## Mg3N2 (space group P-4m2)
r2SCAN results
formation energy: -0.6 eV atom⁻¹
experiment: Mg3N2 (Ia-3): formation enthalpy = -461.1 kJ/mol (298 K)

## PtFr2Te2 (space group #71)
optB86b-vdW results
formation energy: -0.8 eV atom⁻¹

## Ti2Ag (space group I4/mmm)
r2SCAN results
formation energy: 0.0 eV atom⁻¹
experiment: formation enthalpy = -6.901 kJ/mol (powder, direct synthesis calorimetry)

## TiMnF8 (space group #12)
r2SCAN+U results
formation energy: -2.9 eV atom⁻¹

## MnNi2Se3 (space group #187)
r2SCAN+rVV10 results
formation energy: -0.5 eV atom⁻¹

## SnRh3Lu2 (space group #194)
r2SCAN results
formation energy: -0.9 eV atom⁻¹

## CrK4S4 (space group #114)
PBE results
formation energy: -1.0 eV atom⁻¹

## Th2GeSiF16 (space group #6)
r2SCAN+rVV10 results
formation energy: -3.7 eV atom⁻¹

## Mn2TiK4As4 (space group #112)
r2SCAN+rVV10 results
formation energy: -0.7 eV atom⁻¹

## AsOBr (space group C2)
r2SCAN+D4 results
formation energy: -0.9 eV atom⁻¹

## MoS2 (molybdenum disulfide) (space group #8)
PBE results
formation energy: -0.8 eV atom⁻¹
experiment: MoS2 (P63/mmc): formation enthalpy = -64.96 kcal/mol

## MgSiN2 (space group R-3m)
HSE06 results
formation energy: -1.0 eV atom⁻¹

## LiGe2VO6 (space group #15)
r2SCAN+U results
formation energy: -2.2 eV atom⁻¹

## Be2H4NBr (space group #5)
r2SCAN+rVV10 results
formation energy: -0.6 eV atom⁻¹

## ThSc2EuO6 (space group #26)
r2SCAN results
formation energy: -3.8 eV atom⁻¹

## As2O3 (arsenic trioxide) (space group #42)
r2SCAN+D4 results
formation energy: -1.2 eV atom⁻¹
experiment: As4O6 (monoclinic, P21/c): formation enthalpy = -313 kcal/mol (298 K)

## Mg2BN5 (space group #166)
r2SCAN results
formation energy: -0.6 eV atom⁻¹

## GdScB4C4 (space group P4/m)
r2SCAN results
formation energy: -0.5 eV atom⁻¹

## SnMg3Cs2Sb4 (space group #132)
PBE results
formation energy: -0.5 eV atom⁻¹

## Rb2TeS2 (space group #59)
r2SCAN+rVV10 results
formation energy: -1.0 eV atom⁻¹

## Mo2BaO4 (space group #12)
r2SCAN+U results
formation energy: -2.3 eV atom⁻¹

## Fe2CuTlO4 (space group #148)
r2SCAN+rVV10 results
formation energy: -1.2 eV atom⁻¹

## ordered SiSe0.5S1.5 (space group #5)
r2SCANh results
formation energy: -0.7 eV atom⁻¹

## MoVO4F2 (space group #2)
r2SCAN+rVV10 results
formation energy: -2.5 eV atom⁻¹